DFT results

According to r2SCAN+rVV10, C4H4N2 (space group Pnnm) has a mass per unit volume of 1.40 g/cm^3, an energy relative to the most stable decomposition products of 265 meV/atom and a cohesion energy of 4.92 eV per atom.
At the DFT-HSE06 level, CsPaO3 (space group Pm-3m, #221) shows a magnetic moment per atom of 0.00 μ_B/atom.
At the AMSET (on r2SCAN's bands) level, GaAlTeS2 (space group Cmc2_1, #36) shows an electron mobility μn in the solar cell of 98.3 cm²/Vs and a hole mobility (μh) of the cell's absorber of 59.3 cm²/Vs.
At the DFT-r2SCAN level, Ca2PbSiN4 (space group I-42m) shows a mean atomic volume of 15.1 Å³ per atom.
At the DFT-HSE06 level, CuV5O12 (space group C2) shows an enthalpy of formation of -2.28 eV per atom.
At the r2SCAN+rVV10 level, the (010) face of HfSe5 (space group Cmcm, #63) shows a surface energy per unit area of 0.14 J/m2.
According to DFT-r2SCAN, CaAgAsO4 (space group Cmcm, #63) has a compression modulus of 96 GPa.
Measurements on P (white, I-43m) find a shear modulus of 1.77 GPa and a Young's modulus of 4.61 GPa. According to r2SCAN+rVV10, β-white P has a shear modulus G of 5 GPa and a Young's modulus (Y) of 12 GPa.
At the AFQMC on cohesion (against r2SCAN) level, LiSbS2 (space group C2/c, #15) shows an AFQMC correction to the cohesive energy of 0.10 eV per atom.
At the DFT-PBEsol level, CoIr3 (space group I4/mmm, #139) shows a largest local moment of 1.02 Bohr magnetons, a μ_0M_s of 0.00 T, a Fermi-level spin polarization magnitude of 0.00 % and an energy by which FM order is favored over the best competing order of -4 meV per magnetic atom.
At the DFT-r2SCAN level, Li6OsN4 (space group P42/nmc) shows an enthalpy of formation of -0.51 eV per atom.
According to DFT-r2SCAN, PbSc2O2 (space group I4/mmm, #139) has an enthalpy of formation of -2.68 eV per atom.
According to DFT-r2SCAN, the (001) face of Mn3Pt5 (space group Cmmm, #65) has a surface energy per unit area of 2.07 J/m2.
According to DFT-r2SCAN, SrSiF6 (space group Fm-3m, #225) has a shear modulus G of 22 GPa and a Young's modulus (Y) of 59 GPa.
According to derived from DFT (r2SCAN), trigonal Y2O2S has a r²SCAN bandgap before the G₀W₀ correction of 3.41 eV.
At the the RPA on formation and cohesion (on r2SCAN's orbitals) level, SbTeBr (space group P3m1, #156) shows a RPA-calculated E_form of -0.36 eV per atom and an E_coh (RPA) of 2.40 eV per atom.
When CoNbTe2 (P21/c) is measured, the volume is 22.37 Å³/atom (298 K, diffraction). At the r2SCAN+rVV10 level, CoNbTe2 (space group P21/c) shows a mean atomic volume of 22.9 Å³ per atom.
According to DFT-r2SCAN, Dy3FeSi2 (space group Pnma, #62) has a shear modulus G of 42 GPa and a Young's modulus (Y) of 106 GPa.
According to r2SCAN+U, LiMnFeO4 (space group Imma, #74) has a compression modulus of 133 GPa.
According to DFT-r2SCAN, the (107) face of Zr2Zn (space group I4/mmm, #139) has a surface energy per unit area of 1.77 J/m2.
At the DFT-r2SCAN level, Sm2RhGe2 (space group C2/m, #12) shows an enthalpy of formation of -1.00 eV per atom.
According to PBEsol+DMFT at 600 K with a fixed double counting, HfMnAl (space group Imma) (double counting: fixed, bands: pbesol, kelvin: 600) has a percentage of magnetic-ion-derived states at the poorer edge of the DMFT gap Eg, reported as 0 if Eg is zero or set by a wide band of 0.00 % and a DMFT average long-lived local moment per Mn atom of 1.92 Bohr magnetons.
According to DFT-r2SCAN, Ca2PdSi (space group P2_1/m, #11) has an enthalpy of formation of -0.67 eV per atom.
At the DFT-r2SCAN level, the (151) face of Gd2Ni8P (space group Amm2, #38) shows a surface energy per unit area of 1.82 J/m2.
In experiments on Y2S3 (monoclinic, P21/m), the band gap is 2.58 eV. According to DFT-HSE06, Y2S3 (space group Pnma, #62) has a calculated Eg of 1.45 eV.
When Sb2Te3 (R-3m) is measured, the volume is 31.97 Å³/atom (302 K, diffraction). At the the RPA on the volume (on r2SCAN's orbitals) level, alpha-Sb2Te3 shows an equilibrium volume V0 within the random phase approximation (RPA) of 32.27 Å³ per atom.
At the r2SCAN with spin-orbit coupling in second variation level, MnFe3Al4 (space group P4/mmm) shows an orbital contribution μL to the moment of the most magnetic atom in r²SCAN of 0.006 Bohr magnetons.
At the G0W0 from HSE06 with spin-orbit coupling level, Bi2Sn2Te5 (space group P-3m1, #164) shows an E_inv (G0W0, negative for inverted bands) of 0.07 eV and a G0W0 class margin of 0.07 eV.
In experiments on KZnSb (P63/mmc), the volume is 31.24 Å³/atom (diffraction). At the AFQMC on the volume (with the RPA's size correction) level, KZnSb (space group P63/mmc) shows an auxiliary-field QMC bulk modulus B of 23 GPa, an AFQMC equilibrium volume of 30.65 Å³ per atom and a volume correction ΔV/V from AFQMC of -1.7 %.
At the DFT-HSE06 level, K2S3 (space group Cmc2_1, #36) shows a calculated direct band gap of 2.42 eV.
At the PBEsol+DMFT at 600 K with U = 6.6 eV and a fixed double counting level, Ti2Co (space group Fd-3m, #227) (u: 6.6, double counting: fixed, bands: pbesol, kelvin: 600) shows a percentage of magnetic-ion-derived states at the poorer edge of the DMFT gap Eg, reported as 0 if Eg is zero or set by a wide band of 0.00 %.
At the an optimally tuned hybrid (PBE-based) level, Al2SiTe (space group I-42d, #122) shows a tuned fraction of short-range exact exchange of 23.6 % and a spread of the WF selected for tuning of 3.99 Å².